{"formula": "Li2Sb", "sg": "P-62c", "xc": "r2SCAN", "theoretical band gap [eV]": 0.00}
{"formula": "RbOCN", "sg": "Ima2", "xc": "HSE06", "theoretical band gap [eV]": 6.28}
{"formula": "LiBa2AgH6", "sg": "P4/mmm", "xc": "HSE06", "theoretical band gap [eV]": 1.17}
{"formula": "TiAuGa", "sg": "P6_3/mmc", "xc": "r2SCAN+rVV10", "theoretical band gap [eV]": 0.00}
{"formula": "LiCeNH2", "sg": "Cmcm", "xc": "r2SCAN+rVV10", "theoretical band gap [eV]": 1.42}
{"formula": "Bi2Cd2S3I4", "sg": "P-3m1", "xc": "HSE06", "theoretical band gap [eV]": 1.21}
{"formula": "TlSeCN", "sg": "P4/nmm", "xc": "HSE06", "theoretical band gap [eV]": 1.90}
{"formula": "Na5S2Br", "sg": "P3m1", "xc": "r2SCAN+rVV10", "theoretical band gap [eV]": 2.53}
{"formula": "CsInO", "sg": "R3m", "xc": "HSE06", "theoretical band gap [eV]": 1.43}
{"formula": "ZnF2 (zinc(II) fluoride)", "sg": "I4_1/amd", "xc": "HSE06", "theoretical band gap [eV]": 6.16, "observed": "ZnF2 (P42/mnm): band gap = 7.0 eV"}
{"formula": "Cu3SbSe4", "sg": "I-42m", "xc": "HSE06", "theoretical band gap [eV]": 0.28, "observed": "band gap = 0.3 eV"}
{"formula": "ThAlH2", "sg": "Cmcm", "xc": "r2SCAN+rVV10", "theoretical band gap [eV]": 0.00}
{"formula": "cotunnite-type tin dichloride", "sg": "Pnma", "xc": "an optimally tuned hybrid with spin-orbit coupling", "theoretical band gap [eV]": 4.60, "observed": "band gap = 3.9 eV"}
{"formula": "CaMg2GaN3", "sg": "R3m", "xc": "HSE06", "theoretical band gap [eV]": 2.19}
{"formula": "rock-salt LaP", "sg": "Fm-3m", "xc": "HSE06", "theoretical band gap [eV]": 0.12}
{"formula": "HgBr (mercury monobromide)", "sg": "I4/mmm", "xc": "HSE06", "theoretical band gap [eV]": 2.73}
{"formula": "Ba8Zr3O14", "sg": "P2/c", "xc": "HSE06", "theoretical band gap [eV]": 4.48}
{"formula": "Rb2SnAs2", "sg": "Ibam", "xc": "G0W0 with spin-orbit coupling", "theoretical band gap [eV]": 1.94}
{"formula": "BaSr2GaS4Cl", "sg": "I4/mcm", "xc": "DD-r2SCANH with spin-orbit coupling", "theoretical band gap [eV]": 4.89}
{"formula": "Sr2CaCu2", "sg": "R-3m", "xc": "r2SCAN+rVV10", "theoretical band gap [eV]": 0.00}
{"formula": "Li2SnO2", "sg": "C2/c", "xc": "HSE06", "theoretical band gap [eV]": 1.89}
{"formula": "Cs2SbI5", "sg": "P4/mmm", "xc": "HSE06", "theoretical band gap [eV]": 0.48}
{"formula": "montroydite (HgO)", "sg": "Pnma", "xc": "HSE06", "theoretical band gap [eV]": 2.39, "observed": "band gap = 1.9 eV (powder)"}
{"formula": "GaHF2", "sg": "I4mm", "xc": "HSE06+D3", "theoretical band gap [eV]": 6.09}
{"formula": "CaCd2As2", "sg": "P-3m1", "xc": "r2SCAN+rVV10", "theoretical band gap [eV]": 0.78}
{"formula": "CuSe (cupric selenide)", "sg": "P-6m2", "xc": "r2SCAN+rVV10", "theoretical band gap [eV]": 0.00}
{"formula": "Ga3PTe3", "sg": "C222_1", "xc": "HSE06", "theoretical band gap [eV]": 0.68}
{"formula": "Ge2PoO6", "sg": "P-31m", "xc": "HSE06", "theoretical band gap [eV]": 4.03}
{"formula": "W4Os", "sg": "I4/m", "xc": "r2SCAN", "theoretical band gap [eV]": 0.00}
{"formula": "PbGeO3", "sg": "P4mm", "xc": "HSE06", "theoretical band gap [eV]": 1.34, "observed": "PbGeO3 (phase not stated): optical gap = 3.94 eV (powder, nanostructure, flower-like microstructures of nanorods 100-300 nm wide, optical absorption edge)"}
{"formula": "KSrAs", "sg": "P6_3/mmc", "xc": "HSE06", "theoretical band gap [eV]": 1.15}
{"formula": "Hf2NiIr5", "sg": "P4/mmm", "xc": "r2SCAN", "theoretical band gap [eV]": 0.00}